Computed values

Task: estimate the DFT-HSE06 result for tetragonal LaAuN in P4/nmm.
Answer: C33 194.2 GPa, C44 52.01 GPa, Poisson's ratio (Voigt–Reuss–Hill average) 0.283, polycrystalline longitudinal sound velocity 4.260 km/s, S-wave velocity of the polycrystalline material 2.345 km/s and Debye temperature from elastic constants 295.2 K

Q: What does AM05 give for trigonal NbTa3CN3 in P3m1?
A: The electronic DOS in a window of about ±0.2 eV centered on the Fermi energy is 0.341 states/eV per atom.

Experimentally, unstrained NbAs (I41md) has a band gap of 0 eV (a metal, no gap).
Q: What does DFT-HSE06 give for NbAs in I41md (+2.4% biaxial strain in the (100) plane)?
A: The computed electronic band gap is 0.00 eV.

Task: estimate the DFT-r2SCAN result for monoclinic HfZr3O8 in Pm.
Answer: crystal density 7.978 g cm⁻³, mean NN distance 2.145 Å, length of lattice vector a 5.568 Å, b-axis lattice constant 3.342 Å, c 6.491 Å and ∠(a, c) of the conventional cell 90.16 deg

Q: What does DFT-HSE06 give for In2O3 in Pbcn (+1.5% biaxial strain in the (010) plane)?
A: The lowest zone-center optical phonon frequency (negative if imaginary) is 96.23 cm⁻¹.

Q: What does WC give for tetragonal Hf3Sc3Ru4Ga2 in I4/mmm (remark: doubtful: it includes the strain energy of another functional's geometry)?
A: The heat of formation is -0.67 eV/atom.

Task: estimate the DFT-PBEsol result for TaRh in Cmcm.
Answer: crystal density 14.96 g cm⁻³, mean NN distance 2.578 Å, length of lattice vector a 2.857 Å, b-axis lattice constant 9.928 Å, c 4.443 Å and smallest separation between any rhodium atom and another atom 2.578 Å

Q: What does mBEEF give for trigonal NbMoSi2 in P3m1 (constrained to the NbMoAs2 lattice)?
A: The electronic DOS in a window of about ±0.2 eV centered on the Fermi energy is 0.592 states/eV per atom.

Task: estimate the rev-vdW-DF2 result for cubic ZrAu2Ga in Fm-3m (constrained to the ZrCu2Ga lattice) (remark: doubtful).
Answer: average Fermi velocity 7.605 10⁵ m/s

Q: What does vdW-DF give for rhombohedral AlGeTe2 in R-3m (constrained to the InGeTe2 lattice)?
A: The electronic DOS in a window of about ±0.2 eV centered on the Fermi energy is 0.511 states/eV per atom and the average Fermi velocity is 6.176 10⁵ m/s.

Q: What does DFT-r2SCAN give for tetragonal CaTaIr in P4/nmm (constrained to the CaHfIr lattice)?
A: The electronic DOS in a window of about ±0.2 eV centered on the Fermi energy is 0.614 states/eV per atom, the unscreened plasma energy averaged over polarisation directions is 3.862 eV, the intraband plasma frequency ω_p (E ∥ ab) is 4.539 eV, the ω_p ∥ c is 1.884 eV, the (ρλ)_avg over directions is 16.63 10⁻¹⁶ Ω m² and the bulk resistivity × MFP, basal plane is 12.01 10⁻¹⁶ Ω m².

Q: What does DFT-r2SCAN give for hexagonal ScHfSnN in P-6m2?
A: The phonon-limited basal-plane resistivity at 300 K is 16.90 μΩ-cm, the phonon-limited resistivity along the c axis at 300 K is 80.51 μΩ-cm, the electron-phonon coupling constant λ is 0.389 and the electron MFP at 300 K is 7.622 nm.